Computed values

## HfNb2S6 (P-31m)
HSE06+D3(BJ) results
minimum optical phonon frequency ω_min at the Γ point (imaginary modes negative): 100.0 cm^-1

## beta-BeO, [110] axis strained uniaxially by +2%
GGA-PBEsol results
V/N: 7.2 A^3/atom
lab value: unstrained BeO (P42/mnm): volume 6.97 Å³/atom (diffraction)

## CdUNAs (R-3m, rhombohedral)
PBEsol+SOC results
remark: doubtful
total magnetic moment per atom: 0.16 μB/atom

## Mg2HgZnS4 (P3m1), at 1 GPa
r²SCAN results
ε(0): 9.2

## CaSiSeO6 (P312, trigonal)
SOGGA11 results
remark: doubtful: it includes the strain energy of another functional's geometry
E_f: -1.65 eV atom⁻¹

## Ba2CaCdC4O12 (Pm)
GGA-PBEsol results
V/N: 13.0 A^3/atom

## Ti2Lu2O7 (C2/m, monoclinic), uniaxially strained by +3% along [001], zero transverse strain
r²SCAN results
remark: without LO-TO splitting
maximum zone-center phonon frequency (no LO-TO splitting): 829 cm^-1

## Na6AgAuO2 (P-6m2)
HSE results
calculated direct band gap: 1.514 eV

## TiLi2Cs2Te4 (C222, orthorhombic)
GGA-PBEsol results
V/N: 35.2 A^3/atom

## TlLiI2 (Cmcm, orthorhombic)
r²SCAN results
remark: without LO-TO splitting
maximum zone-center phonon frequency (no LO-TO splitting): 308 cm^-1

## Al6Si5 (R-3c, rhombohedral)
PET-MAD-S 1.6 (machine-learned potential) results
minimum optical phonon frequency ω_min at the Γ point (imaginary modes negative): 76.82 cm^-1

## InSc2YN (P4/mmm, tetragonal)
GGA-PBEsol results
resistivity ρ at 300 K: 22.8 uOhm cm

## Ga2In3As5 (R3m, rhombohedral), -1.5% equibiaxial strain in (0001)
SevenNet-l3i5 (machine-learned potential) results
V/N: 26.8 A^3/atom

## MoTiSSe3 (P3m1, trigonal), (0001) in-plane biaxial strain of +1.6%, no out-of-plane cell relaxation
DFT-LDA results
calculated Eg: 0.00 eV

## fluorite-type CoSi2 (Fm-3m, cubic), strained +2.25% in shear between [110] and [001]
HSE results
remark: without LO-TO splitting
maximum zone-center phonon frequency (no LO-TO splitting): 356 cm^-1

## Al4GaP2As3 (I-4m2, tetragonal)
LAK results
V/N: 22.4 A^3/atom

## In3Al2P2As3 (Imm2)
optB88-vdW results
V/N: 25.7 A^3/atom

## HgCdMg2Te4 (Pm, monoclinic)
DD-r2SCANH results
calculated direct band gap: 1.824 eV

## RuB (Immm, orthorhombic)
SOGGA results
electronic DOS in a window of about ±0.2 eV centered on the Fermi energy: 0.286 states/eV per atom
mean carrier speed at the Fermi energy: 6.552 10⁵ m/s
energy per atom referenced to the P-6m2 structure: 26.14 meV per atom

## AlRuTi (Cmcm, orthorhombic)
r²SCAN results
ρ_calc: 6.420 g cm⁻³
avg. NN distance rNN: 2.585 Å
lattice parameter along the a axis: 4.103 Å
unit-cell parameter b: 8.501 Å
lattice parameter c: 5.219 Å
mean bond length between the Ti site and its 15 nearest neighbours: 2.973 Å

## Ga4HgP4Se (R3m, rhombohedral)
optB86b-vdW results
effective mass of electrons: 0.07 mₑ

## Tl4CdSb4S (R3m, rhombohedral)
PET-MAD-S 1.6 (machine-learned potential) results
E_f: -0.04 eV atom⁻¹

## Zn4Se3Te (Cm)
r²SCAN results
average nearest-neighbor distance around Se (CN = 4): 2.477 Å

## HgCaO2 (P63/mmc, hexagonal)
GGA-PBEsol results
effective mass of electrons: 0.56 mₑ

## SnCoFeCr (F-43m, cubic)
MS2 results
remark: doubtful: the cells may be in different spin or electronic states, so their differences needn't come from the stated change
total magnetic moment per atom: 1.79 μB/atom

## MgPb3Se2Te2 (R3m, rhombohedral)
rev-vdW-DF2 results
effective mass of electrons: 0.19 mₑ

## Al2InP3 (I-4m2, tetragonal), [001] axis strained uniaxially by +2%
DSH results
calculated Eg: 2.28 eV

## CaP4 (P21/c, monoclinic)
r²SCAN results
ρ_calc: 2.349 g cm⁻³
avg. NN distance rNN: 2.308 Å
lattice parameter along the a axis: 5.721 Å
unit-cell parameter b: 5.239 Å
lattice parameter c: 7.815 Å
angle between the a and c axes of the conventional cell: 98.23 deg

## Sn2Ca4SeO7 (Pm, monoclinic)
r²SCAN results
E_f: -2.46 eV atom⁻¹

## thorianite (ThO2)
HSE results
calculated Eg: 6.16 eV
lab value: band gap 5.4 eV (fluorite (cubic), single crystal, spectroscopic ellipsometry)

## CuCdY2 (P4/mmm, tetragonal)
PET-MAD-S 1.6 (machine-learned potential) results
bulk modulus K: 62 GPa

## ZnO2 (Pa-3, cubic), +3% equibiaxial strain in (001)
HSE results
minimum optical phonon frequency ω_min at the Γ point (imaginary modes negative): 121.6 cm^-1